First-principles data

A15 V₃Sn was studied in PBEsol, where its V/N equals 15 A^3/atom. In the lab, V3Sn (Pm-3n) shows a volume of 15.39 Å³/atom (diffraction).

Within PBE, L12 ScAl₃ is found to have a V/N of 17 A^3/atom.

RuCuAl (F-43m) was studied in LDA, where its V/N equals 14 A^3/atom.

Within PBEsol, TiMo (Pm3̄m) is found to have a V/N of 15 A^3/atom.